Computed values

At the PBE level, CsSmZnTe3 (space group Cmcm) (remark: 4f moments left out) shows a net magnetization of 0.00 μB per atom. According to r2SCAN+rVV10, EuAg2TlTe4 (space group P4mm) (remark: the magnetic order is undecided) has a site magnetic moment (max.) of 6.82 μB, a magnetization of 0.35 T, an absolute spin polarisation at the Fermi level of 81 % and an energy of the lowest non-ferromagnetic order relative to the ferromagnetic state of 1 meV per magnetic atom. According to r2SCAN, SnTlBa (space group P6_3/mmc) has a density of 7.13 g/cm^3, a formation energy with respect to competing phases of -7 meV/atom, a cohesive energy of 3.07 eV/atom and a D(EF) of 0.21 per eV per atom. At the r2SCAN+rVV10 level, Pd4Te3 (space group R-3m) shows a volume per atom of 20.4 Å3/atom. At the r2SCAN level, Mn2ZrC2 (space group P-3m1) shows a site magnetic moment (max.) of 1.83 μB, a magnetization of 0.00 T, an absolute spin polarisation at the Fermi level of 0.0 % and an energy of the lowest non-ferromagnetic order relative to the ferromagnetic state of -35 meV per magnetic atom. According to r2SCAN+rVV10, Sr2BN2I (space group P-6m2) has a volume per atom of 23.1 Å3/atom. In the lab, Sr2BN2I (P21/m) shows a volume of 23.97 Å³/atom (diffraction). At the r2SCAN level, IrRuSc2 (space group Fm-3m) shows a net magnetization of 0.00 μB per atom. At the r2SCAN level, PtW (space group P4/mmm) shows a volume per atom of 15.3 Å3/atom. According to HSE06, ScCu3S3 (space group P2_1/m) has a calculated energy band gap of 0.76 eV. When ScCu3S3 (trigonal, P-3) is measured, the band gap is 1.86 eV (thermal gap from conductivity). According to r2SCAN, CdNi4Np (space group F-43m) has a site magnetic moment (max.) of 3.07 μB, a magnetization of 0.00 T, an absolute spin polarisation at the Fermi level of 0.0 % and an energy of the lowest non-ferromagnetic order relative to the ferromagnetic state of -14 meV per magnetic atom. According to PBE, OsK2I6 (space group P2_1/c) has a net magnetization of 0.22 μB per atom. According to r2SCAN+U, MoYCaO4 (space group P4_122) has a calculated minimum direct band gap of 3.26 eV. At the HSE06 level, Mo2WSe6 (space group P-62m) shows a calculated minimum direct band gap of 1.78 eV. At the G0W0 with the Wannier-Mott model (from r2SCAN) level, LiSrP (space group P63/mmc) (remark: with the Wannier-Mott model standing in for that equation) shows a calculated optical band gap (G0W0-BSE) of 2.49 eV. According to PBE, PdMgSm2O6 (space group P2_1/c) has a density of 7.22 g/cm^3 and a formation energy with respect to competing phases of -39 meV/atom. At the r2SCAN+rVV10 level, KC3F (space group P-3m1) shows a net magnetization of 0.00 μB per atom. According to r2SCAN, Ga3Pt3Mg2Nd (space group Amm2) (remark: 4f moments left out) has a net magnetization of 0.00 μB per atom. According to r2SCAN, Co4KSe4 (space group Cmmm) has a site magnetic moment (max.) of 2.13 μB, a magnetization of 0.00 T, an absolute spin polarisation at the Fermi level of 0.0 % and an energy of the lowest non-ferromagnetic order relative to the ferromagnetic state of -19 meV per magnetic atom. According to PBE, La2Os2Br (space group R-3m) has a calculated energy band gap of 0.00 eV. According to r2SCAN+U+rVV10, CoSr2O2Cl2 (space group I4/mmm) has a density of 4.55 g/cm^3 and a formation energy with respect to competing phases of -38 meV/atom. According to r2SCAN+rVV10, FeAgCl6 (space group P-1) has a net magnetization of 0.00 μB per atom. At the PBE level, karrooite (MgTi2O5) (space group Cmcm) shows a volume per atom of 11.6 Å3/atom. When it is measured, the volume is 11.37 Å³/atom (diffraction). According to HSEsol, wurtzite cadmium selenide (space group P6_3mc) has a volume per atom of 28.0 Å3/atom. As measured, it has a volume of 28.05 Å³/atom (diffraction). At the an optimally tuned hybrid (PBE-based, with a spin-orbit correction) level, TaTl3S4 (space group I-43m) shows a calculated energy difference ΔEg between the smallest direct and fundamental band gaps using the optimally tuned (OT) hybrid of 0.25 eV.